Computed values

Compound & Symmetry & Case & Theory & Remark & Result & expt. \\
\hline
copper(II) selenide & P63/mmc & initialized in the NiAs-type phase & PBE+D4 & doubtful: it includes the strain energy of another functional's geometry & formation energy per atom -0.06 eV per atom & CuSe (α, P63/mmc): formation enthalpy = -39.5 kJ/mol, or -0.205 eV/atom (298.15 K, direct synthesis calorimetry) \\
Ge2SiN4 & Cc & -3% uniaxial strain along [010] & GGA-PBEsol & - & minimum optical phonon frequency ω_min at the Γ point (imaginary modes negative) 160.0 cm^-1; mean electronic dielectric constant ε_∞ 5.388; mean long-wavelength refractive index 2.321 & - \\
SrSiSb & R3 & at 0.5 GPa & GGA-PBE & - & density of states within about 0.4 eV of the Fermi energy 0.428 states/eV per atom & - \\
Hg8S7Se & P3m1 & - & GGA-PBEsol & - & formation energy per atom -0.17 eV per atom & - \\
ScCuZn & Cmcm & - & GGA-PBEsol & without LO-TO splitting & highest Γ-point phonon frequency 238 cm^-1 & - \\
Sr3CaHF7 & Amm2 & - & GGA-PBEsol & - & calculated bandgap 4.84 eV & - \\
4H-silicon carbide & P63mc & +1.6% [1-100] uniaxial strain & GGA-PBEsol & without LO-TO splitting & highest Γ-point phonon frequency 902 cm^-1 & unstrained SiC (3-layer polytype, F-43m): highest zone-centre phonon = 795 cm⁻¹ (Raman) \\
ZrSiTe & P4/nmm & - & GGA-PBE & doubtful & unit cell dimension c 10.21 Å & a = 3.7, c = 9.51 Å \\
GaAl intermetallic & Cm & - & GGA-PBEsol & - & density of states within about 0.2 eV of the Fermi energy 0.381 states/eV per atom & - \\
Pd3Ga2Sb2 & C2/m & - & GGA-PBE & - & formation energy per atom -0.41 eV per atom & - \\
MnFePt3Ni3 & P-4m2 & +1.5% biaxial strain in the (001) plane & r²SCAN & - & net magnetic moment μ 1.32 μ_B/atom & - \\
cubic perovskite strontium zirconate & - & - & PW91 & - & calculated bandgap 3.33 eV & - \\
hafnium ditelluride & P-3m1 & +1.2% [0001] uniaxial strain & PBE+D3(BJ) & - & average volume per atom 28.8 Å³/atom & - \\
cubic perovskite BaMoO3 & - & at 6 gigapascals & GGA-PBE & - & minimum optical phonon frequency ω_min at the Γ point (imaginary modes negative) 150.4 cm^-1 & - \\
magnesium lanthanum yttrium oxide MgLaYO4 & I4mm & - & GGA-PBEsol & - & average volume per atom 12.6 Å³/atom & - \\
TiAu & Pm-3m & on the lattice of TiPt & GGA-PBEsol & doubtful & net magnetic moment μ 0.16 μ_B/atom & - \\
indium gallium phosphide InGa2P3 & P3m1 & - & GGA-PBE & - & unit cell dimension a 3.999 Å; unit cell dimension c 9.833 Å; volumetric mass density 4.234 g cm⁻³; mean NN distance 2.411 Å; distance from gallium to the closest atom in its first coordination shell 2.374 Å; longest Ga–neighbour distance in the first coordination sphere 2.431 Å & - \\
yttrium manganese iron oxide Y2MnFeO6 & Fm-3m & - & r²SCAN & doubtful: it includes the strain energy of another functional's geometry & formation energy per atom -2.68 eV per atom & - \\
BaCaTi2O6 & Imm2 & +2% biaxial strain in the (001) plane, other dimensions held & rigid-ion Morse (force field) & doubtful & strain-induced change in total energy 11.78 meV per atom; average in-plane normal stress (+ tensile, − compressive) 7.389 GPa & - \\
chromia & R-3c & (10-10)-plane biaxial strain: +2% & GGA-PBEsol & - & highest spin moment of any atom 2.534 Bohr magnetons; strain-induced change in total energy 7.372 meV per atom; average in-plane normal stress (+ tensile, − compressive) 6.668 GPa & unstrained Cr2O3 (corundum, R-3c): ordered moment = 2.8 μB (for Cr, neutron diffraction) \\
Li2MnTa3O8 & R3m & - & PW91 & - & net magnetic moment μ 0.31 μ_B/atom & - \\
tungsten molybdenum tantalum sulfide WMoTa2S8 & P3m1 & (0001)-plane biaxial strain: -1% & PBE+D3(BJ) & - & unit cell dimension a 3.195 Å; unit cell dimension c 24.11 Å; volumetric mass density 6.997 g cm⁻³; mean NN distance 2.427 Å; distance from sulfur to the closest atom in its first coordination shell 2.408 Å; longest S–neighbour distance in the first coordination sphere 2.445 Å & - \\
MgZn2Se3 & P3m1 & - & GW (G0W0 from PBE) & - & calculated bandgap 2.43 eV & - \\
TiSiC2 & P3m1 & - & PET-OMAD-S (machine-learned potential) & - & formation energy per atom -0.12 eV per atom & - \\